DFT results

r2SCAN gives NiSr<sub>6</sub>Ba<sub>8</sub> [R-3] a volume of 59.0 Å³/atom.

r2SCAN+rVV10 gives C15H11F3N2O2Pd [Cc] a volume of 10.4 Å³/atom.

r2SCAN+rVV10 predicts that BiAg<sub>4</sub>F<sub>7</sub> [C2/m] has a volume of 15.2 Å³/atom.

r2SCAN+rVV10 gives Np<sub>2</sub>YNa<sub>3</sub>Se<sub>6</sub> [C2/m] a volume of 26.2 Å³/atom.

r2SCAN gives In<sub>16</sub>Pt<sub>7</sub>Dy<sub>2</sub> [Cmmm] a volume of 21.7 Å³/atom. When it is measured, the volume is 21.27 Å³/atom (diffraction).

r2SCAN gives Zn<sub>2</sub>RuLa<sub>8</sub> [C2/m] a volume of 30.9 Å³/atom.

r2SCAN+rVV10 gives NbCs<sub>5</sub>S<sub>4</sub>F<sub>2</sub> [Amm2] a volume of 35.7 Å³/atom.

r2SCAN predicts that MnRbOSe [Pmmn] has a volume of 22.4 Å³/atom.